IrInSr2O6 double perovskite, (011) surface, a half-occupied layer of In termination above O, from the bulk band edges
functional: HSE06
ionization energy: 5.21 eV

Cu6Zn3Sn3Se4S8 (space group Cm), (20-1) surface, ending in Zn3Sn3S6 over Cu6Se4S2, from the bulk band edges
functional: r2SCAN
ionization energy: 5.23 eV

ordered Hf0.75Ti0.25O2 (space group I-42m, No. 121), (001) surface, 2 O termination above 2 Hf, from the bulk band edges
functional: HSE06
ionization energy: 8.85 eV

Ni3CuO4 (space group Cmmm, No. 65), (010) surface, CuNiO2 termination above O, from the bulk band edges
functional: HSE06
ionization energy: 4.60 eV

NiP2O6 (space group C2/c, No. 15), (11-1) surface, O (out of PO) termination above P, O, O (out of NiO), O and 2 O, from the bulk band edges
functional: HSE06
ionization energy: 10.27 eV

BeZn2O3 (space group Imm2, No. 44), (110) surface, a half-occupied layer of O termination above Zn, from the bulk band edges
functional: HSE06
ionization energy: 6.59 eV

ZnLa2O4 (space group C2/m, No. 12), (010) surface, ZnLa2O4 termination above ZnLa2O4, from the bulk band edges
functional: HSE06
ionization energy: 5.20 eV

Rb2AgS3C3N3 (space group P21/c, No. 14), (010) surface, Rb termination above N, from the bulk band edges
functional: r2SCAN
ionization energy: 4.75 eV

NbAlO4 (space group P2/c, No. 13), (011) surface, O termination above Al, from the bulk band edges
functional: r2SCAN
ionization energy: 7.17 eV

SnPbTe2 (space group R-3m, No. 166), (10-11) surface, a half-occupied layer of Pb termination above Te, from the bulk band edges
functional: HSE06
ionization energy: 4.29 eV

Al4SrO7 (space group C2/c, No. 15), (100) surface, a half-occupied layer of SrO termination above AlO2, from the bulk band edges
functional: r2SCAN
ionization energy: 5.41 eV

NaCr3O8 (space group C2/m), (001) surface, ending in half a plane of Na over O, from the bulk band edges
functional: HSE06
ionization energy: 6.81 eV

Ba2Si5N8 (space group Pmn21), (100) surface, ending in half a plane of Si2N4 over Ba2Si3N4, from the bulk band edges
functional: r2SCAN
ionization energy: 5.21 eV

Hf2CN4 (space group P-3m1, No. 164), (10-10) surface, a half-occupied layer of CN2 termination above HfN, from the bulk band edges
functional: r2SCAN
ionization energy: 5.29 eV

Ba4SrSn5O15 (space group P4/mmm), (100) surface, ending in Sn5O10 over Ba4SrO5, from the bulk band edges
functional: r2SCAN
ionization energy: 5.87 eV

C12H16AgBF4N4O2 (space group P-4, No. 81), (110) surface, H (out of HF) termination above N, C, CH and H2N, from the bulk band edges
functional: HSE06
ionization energy: 7.58 eV

CsMoO11N3 (space group C2, No. 5), (10-1) surface, 2 O termination above O (out of ON), ON, N (out of ON) and O, from the bulk band edges
functional: r2SCAN
ionization energy: 8.37 eV

Cs2Te2 (space group Pbam), (010) surface, ending in Cs over Te, from the bulk band edges
functional: HSE06
ionization energy: 3.23 eV

Ge2As2Te5 (space group P-3m1), (0001) surface, ending in Te over As, from the bulk band edges
functional: r2SCAN+rVV10
ionization energy: 4.59 eV

Al2Ba3P4 (space group Pnma, No. 62), (101) surface, 2 Ba termination above Ba, from the bulk band edges
functional: HSE06
ionization energy: 3.10 eV

Au2SrF12 (space group P-4m2, No. 115), (001) surface, F termination above AuF4, from the bulk band edges
functional: HSE06
ionization energy: 11.42 eV

MoCuO4-III, (101) surface, O termination above O, from the bulk band edges
functional: HSE06
ionization energy: 9.11 eV

VBiCaO5 (space group Pbca, No. 61), (010) surface, Bi termination above O, from the bulk band edges
functional: HSE06
ionization energy: 6.39 eV

ordered FeSe1.5S0.5 (space group Pm, No. 6), (100) surface, Se termination above Fe, from the bulk band edges
functional: r2SCAN
ionization energy: 5.47 eV

BiSc3S6 (space group P21/m), (001) surface, ending in Sc over S, from the bulk band edges
functional: r2SCAN
ionization energy: 5.56 eV

InSiO3 (space group P-31m, No. 162), (0001) surface, In termination above 3 O, from the bulk band edges
functional: HSE06
ionization energy: 6.40 eV

Zr7Ba2O16 (space group R-3, No. 148), (11-23) surface, 2 O termination above 3 O, from the bulk band edges
functional: HSE06
ionization energy: 7.19 eV

orthorhombic perovskite YLaO3, (001) surface, 2 O termination above O, from the bulk band edges
functional: HSE06
ionization energy: 6.20 eV

Ho2Cu(SO4)2(TeO3)2 (space group P-1), (010) surface, ending in O over O and Te, from the bulk band edges
functional: HSE06
remark: 4f levels left out
ionization energy: 8.36 eV

ThNiSn (space group F-43m), (111) surface, ending in Th over Ni, from the bulk band edges
functional: r2SCAN
ionization energy: 2.58 eV

orthorhombic SrSnO3 (space group Pnma), (001) surface, ending in 2 O over O, from the bulk band edges
functional: r2SCAN
ionization energy: 6.65 eV
expt.: SrSnO3 (Pnma): ionisation energy = 8.024 eV (film, 11 nm, in situ UPS)

Sn3Ba2O8 (space group C2/m, No. 12), (31-1) surface, O termination above O and Sn, from the bulk band edges
functional: r2SCAN
ionization energy: 6.15 eV